G₀W₀@r2SCAN gives KGeClF₂ (P2₁/m, no. 11) (start: r²SCAN) a minimum direct G0W0 band gap (r2SCAN starting point) of 6.28 eV and an offset of the smallest direct gap above the band gap in G0W0 starting from r2SCAN of 0.04 eV. G₀W₀@r2SCAN (with r2SCAN's spin-orbit coupling added) gives NbKCl₆ (R3̄, no. 148) a calculated min. direct gap (G0W0, incl. SOC) of 4.56 eV and a calculated difference between the direct and fundamental band gaps (G0W0+SOC) of 0.15 eV. r2SCAN, of the electrons alone, at long wavelengths gives ThSe₂ (P2₁/m, no. 11) an optical index n of 3.168 and a linear birefringence of 0.024. r2SCAN meta-GGA predicts that CdTi₃N (Pm3̄m, no. 221) has a ρ(300 K) of 55 μΩ·cm. r2SCAN+rVV10 predicts that CsAs₃O₅ (P2₁/c, no. 14) has a density ρ of 4.20 g/cm³ and a cohesive energy of 4.16 eV/atom. r2SCAN+rVV10 with independent particles and HSE06's gap, at long wavelengths predicts that LiBaP (P4/nmm) has a long-wavelength birefringence in the independent-particle approximation of 0.273 and a static refractive index in the independent-particle approximation of 2.94. r2SCAN+rVV10 gives RhK₃H₄F₁₀ (P1̄, no. 2) a density ρ of 2.81 g/cm³, an energy relative to competing phases of 31 meV/atom and a cohesive energy of 3.72 eV/atom. HSE06 hybrid DFT gives InGa3Se4 (Pm) a calculated band gap Eg of 1.6 eV. r2SCAN+rVV10 predicts that ordered LiI₀.₂₅Cl₀.₇₅ (Pm3̄m, no. 221) has an E_form of -1.9 eV/atom. r2SCAN, from the Fermi surface gives SbTe₂ (P3̄m1, no. 164) an average plasma frequency of 7.49 eV. r2SCAN+rVV10 with independent particles and HSE06's gap, at long wavelengths predicts that CdP₂ (Pna2₁, no. 33) has a long-wavelength birefringence in the independent-particle approximation of 0.075 and a static refractive index in the independent-particle approximation of 2.90. When CdP2 (P43212) is measured, the refractive index is 3.422 (single crystal, at 632.8 nm, in the basal plane, 293 K). PBEsol, Reuss's bound at 300 K gives PtCaAs (I4₁md, no. 109) a PBEsol Reuss bulk modulus KR at 300 K of 86 GPa. r2SCAN meta-GGA predicts that Ag₂SiAs₂ (I4̄2d, no. 122) has a density ρ of 6.35 g/cm³, an energy relative to competing phases of 56 meV/atom and a cohesive energy of 3.24 eV/atom. r2SCAN meta-GGA gives ZnBe3Te4 (P-43m) an E_form of -0.5 eV/atom. r2SCAN meta-GGA gives ordered Na₀.₂₅Li₀.₇₅I (P3m1, no. 156) an optical dielectric constant of 3.07. r2SCAN meta-GGA predicts that PtIr₂ (P3̄m1, no. 164) has an E_form of 0.0 eV/atom.